Calculated properties

Formula & Space group & Case & Theory & Result & measured \\
\hline
CrN & P63/mmc & no spin & DFT (PBE) & shear elastic modulus 253 GPa; tensile modulus 613 GPa & CrN (Fm-3m): Young's modulus 400 GPa (298 K) \\
monoclinic GeP & C2/m & - & DFT (r2SCAN) & calculated energy band gap 1.1 eV & band gap 0.9 eV \\